DFT results

Q: What does r2SCAN+rVV10 give for TlZnOF3 (Pmn21)?
A: The formation energy is -1.95 eV atom⁻¹.

Task: estimate the r2SCAN+rVV10 result for Y$_2$Hf$_2$O$_7$ pyrochlore.
Answer: bulk modulus B$_0$ 186 GPa

Q: What does r2SCAN meta-GGA give for orthorhombic Zr$_2$Ge$_2$SbTe (Pmma, no. 51)?
A: The calculated band gap is 0.00 eV.

Task: estimate the r2SCAN+U, at the ground state's structure result for RbSrCl3 (Pnma).
Answer: estimated energy gap from the Eu²⁺ 5d level to the bottom of the conduction band 0.74 eV

Task: estimate the r2SCAN meta-GGA result for tetragonal Cs$_2$MgAlGe$_2$ (P$\bar{4}$m2, no. 115).
Answer: calculated band gap 0.00 eV

Q: What does r2SCAN meta-GGA give for the (301) face of tetragonal Pt$_9$ZnAl$_{17}$ (I$\bar{4}$m2, no. 119)?
A: The surface energy σ is 1.25 J m-2.

Q: What does r2SCAN meta-GGA give for the (11-22) surface of Ca23HgSb8(BO3)8 (P3)?
A: The surface energy σ is 0.95 J m-2.

Task: estimate the r2SCAN meta-GGA result for CaBiZnVO6 (Pnma).
Answer: formation energy -2.31 eV atom⁻¹

Task: estimate the r2SCAN meta-GGA result for In4Sn3Ta3S20 (P1).
Answer: density ρ 4.58 g cm⁻³, energy relative to competing phases 96 meV per atom, cohesive energy (E$_{coh}$) 4.09 eV atom⁻¹ and D(E$_F$) 0.53 per eV per atom

Q: What does r2SCANh give for triclinic Cu$_{16}$ZnGa$_{15}$Se$_{16}$S$_{15}$At (P1, no. 1)?
A: The energy relative to competing phases is 17 meV per atom.

Task: estimate the r2SCAN meta-GGA result for tetragonal BaCrO$_4$ (I4$_1$/a, no. 88).
Answer: atomic volume 15.7 Å³/atom
When BaCrO4 (Pnma) is measured, the volume is 15.38 Å³/atom (diffraction).

Task: estimate the r2SCAN meta-GGA result for orthorhombic Ca$_3$Sc$_4$O$_9$ (Amm2, no. 38).
Answer: bulk modulus B$_0$ 153 GPa